Simulation summary

| Compound | Space group | Method | Atomic volume [Å³ per atom] | expt. |
|---|---|---|---|---|
| orthorhombic ScNi4Si | Cmmm, No. 65 | r2SCAN | 12.5 | - |
| tetragonal ScWMo2 | P4/nmm, No. 129 | r2SCAN | 17.6 | - |
| tetragonal Ag12Mo4O17 | P-4, No. 81 | r²SCAN+U | 15.3 | - |
| orthorhombic RuAsP | Pmn2_1, No. 31 | r2SCAN | 15.7 | - |
| triclinic Ag12PbHg6Ge5S24 | P1, No. 1 | r²SCANh | 23.5 | - |
| rhombohedral Nb4Al4Si4C11 | R-3m, No. 166 | r2SCAN | 11.0 | - |
| trigonal PbBiTe4 | P-3m1, No. 164 | r²SCAN+rVV10 | 34.2 | - |
| trigonal HfSi2N4 | P-3m1, No. 164 | r²SCAN+rVV10 | 10.9 | - |
| orthorhombic OsC2O2I2 | Fdd2, No. 43 | r²SCAN+rVV10 | 22.1 | - |
| triclinic W5O12F6 | P1, No. 1 | r²SCAN+rVV10 | 13.9 | - |
| triclinic Li4RuH4F | P-1, No. 2 | r²SCAN+rVV10 | 9.8 | - |
| VFe3B4 | P-4m2 | r2SCAN | 8.3 | - |
| hexagonal Os2B3 | P-6m2, No. 187 | r2SCAN | 9.6 | - |
| V2O5 | P4/n | r²SCAN+rVV10 | 12.1 | V2O5 (Pmmn): volume 12.91 Å³/atom (diffraction) |
| monoclinic LiSrAlN2 | P2_1/c, No. 14 | r2SCAN | 12.7 | - |
| cubic OsGe | P2_13, No. 198 | r2SCAN | 14.8 | - |
| trigonal Hf3GaC2 | P-3m1, No. 164 | r2SCAN | 14.9 | - |
| rhombohedral Na2La14Ge7Te8 | R-3m, No. 166 | r2SCAN | 32.8 | - |
| Ag2CuSbSe4 | I-42m | r²SCAN+rVV10 | 25.3 | - |
| monoclinic AgGa11O12F12 | C2, No. 5 | r2SCAN | 10.9 | - |
| β-CuSCN | R3m, No. 160 | HSE06 | 17.9 | CuSCN (Pbca): volume 16.53 Å³/atom (diffraction) |
| rhombohedral AuBi4Te2 | R3m, No. 160 | r²SCAN+D4 | 31.0 | - |
| tetragonal CsPr3Ru6Ir2Si6As2 | P-4m2, No. 115 | r2SCAN | 19.3 | - |
| tetragonal Na14Hg | P4_2/mnm, No. 136 | r2SCAN | 35.1 | - |